First-principles data

## ZnPdHo (P-62m, no. 189)
DFT-r2SCAN results
450 nm reflectance: 47 %
550 nm reflectance: 49 %
633 nm reflectance: 62 %
650 nm reflectance: 62 %

## ZnSrOS (Pbca, no. 61)
DFT-r2SCAN results
d_NN(Zn–O): 1.92 angstrom
d_NN(Zn–S): 2.41 angstrom
d_NN(Sr–O): 2.42 angstrom

## NpTl2RbF8 (I-4m2, no. 119)
r2SCAN+U results
local magnetic moment on Np: 1.83 μB

## Cs2Zn2F7 (Cmmm)
DFT-r2SCAN results
d_NN(Zn–F): 1.84 angstrom
d_NN(Cs–F): 3.07 angstrom

## LaY5N6 (C2/m)
DFT-r2SCAN results
volume per atom: 15.3 Å3/atom

## Hg4BiS2Cl5 (P21, no. 4)
r2SCAN+rVV10 results
theoretical band gap: 2.76 eV
expt.: band gap 2.52 eV (powder, diffuse reflectance)

## KBiMgBr6 (P312)
DFT-HSE06 results
theoretical direct band gap: 4.31 eV
theoretical E_g^SOC: 3.10 eV
theoretical lowest direct bandgap including spin-orbit interaction: 3.10 eV

## filled skutterudite Fe4LaSb12
DFT-r2SCAN results
magnetic moment per atom: 0.00 Bohr magnetons per atom

## Sc6GeS5 (C2/m, no. 12)
DFT-r2SCAN results
mean atoms-in-molecules (AIM) basin volume for Sc: 10.9 Å3
mean atoms-in-molecules (AIM) basin volume for Ge: 28.3 Å3
mean atoms-in-molecules (AIM) basin volume for S: 25.1 Å3

## AgCaCl3 (C2/m, no. 12)
r2SCAN+rVV10 shifted to the HSE06 gap results
direct-transition absorption onset at α = 1 × 10⁴ cm⁻¹: 4.91 eV
theoretical absorption onset relative to the band gap: 0.24 eV
direct-transition absorption onset at α = 10 × 10⁴ cm⁻¹: 5.40 eV
coefficient of direct absorption for 589 nm light: 0.00 per μm
ideal solar cell efficiency for a 0.5 μm thick absorber with direct absorption only: 0.0 %

## Rb8CmO6 (P-1)
r2SCAN+rVV10 results
average Bader charge of Rb: 0.76 e
average QTAIM charge on Cm: 2.20 e
average Bader charge of O: -1.38 e

## VCaP2O7 (P21/c, no. 14)
DFT-HSE06 results
theoretical direct band gap: 4.11 eV

## Rb3CoO4 (Imm2)
r2SCAN+U shifted to the HSE06 gap results
refractive index for 589 nm light polarised parallel to the a-axis: 1.91
RI at 589 nm (along b): 1.91
refractive index for 589 nm light polarised parallel to the c-axis: 1.90

## face-centered cubic Sm
DFT-r2SCAN results
imaginary part of the interband dielectric function at 3 eV: 12
imaginary part of the interband dielectric function at 5 eV: 2.2

## RuNaK2Cl6 (C2/m, no. 12)
r2SCAN+rVV10 results
DOS effective mass m_d* of the conduction band: 2.5 m_0
effective density of states at the conduction band edge at 300 K: 1e+20 cm^-3
spacing of the two lowest conduction bands in the spin channel of the CBM: 1.60 eV
opposite-spin CB edge relative to the overall CB minimum: 1.15 eV
hole effective mass m_h*: 3.5 m_0
valence band DOS mass: 2.4 m_0

## Mo2Zr (P63/mmc, no. 194)
DFT-r2SCAN results
real part of the dielectric function at 633 nm: -5.2
imaginary dielectric function ε_2(633 nm): 34

## SrCu2GaSi (Imm2)
DFT-r2SCAN results
D(E_F): 0.36 per eV per atom

## Zr2Ti2BiAs (I4mm)
DFT-r2SCAN results
D(E_F): 0.57 per eV per atom

## AlInSe2 (Cm, no. 8)
r2SCAN with spin–orbit coupling results
spin splitting of the valence band: 41 meV
magnitude of the conduction-band spin splitting: 0.00 meV
CB spin-splitting coefficient α: 0.21 eV Å

## Sc4MgZn (P4/mmm)
DFT-r2SCAN results
formation energy: -0.14 eV atom⁻¹

## Ir2CoFe (P4/mmm, no. 123)
DFT-r2SCAN results
mean atoms-in-molecules (AIM) basin volume for Fe: 9.2 Å3
mean atoms-in-molecules (AIM) basin volume for Co: 9.7 Å3
mean atoms-in-molecules (AIM) basin volume for Ir: 16.6 Å3

## LiBC2O4F2·2H2O (P21/c)
r2SCAN+rVV10 results
mean atoms-in-molecules (AIM) basin volume for Li: 2.9 Å3
mean atoms-in-molecules (AIM) basin volume for H: 2.0 Å3
mean atoms-in-molecules (AIM) basin volume for B: 1.1 Å3
mean atoms-in-molecules (AIM) basin volume for C: 4.7 Å3
mean atoms-in-molecules (AIM) basin volume for O: 15.9 Å3
mean atoms-in-molecules (AIM) basin volume for F: 16.2 Å3

## Mn5Sb2 (Ibam)
DFT-r2SCAN results
first-neighbor distance r(Mn–Mn): 2.73 angstrom
d_NN(Mn–Sb): 2.73 angstrom

## GaNb5Sb2 (I4/mcm, no. 140)
DFT-r2SCAN results
Nb 4d partial density of states at the Fermi level per eV per Nb atom: 0.62
Ga 4s partial density of states at the Fermi level per eV per Ga atom: 0.010
Ga 4p partial density of states at the Fermi level per eV per Ga atom: 0.10
Sb 5s partial density of states at the Fermi level per eV per Sb atom: 0.006
Sb 5p partial density of states at the Fermi level per eV per Sb atom: 0.078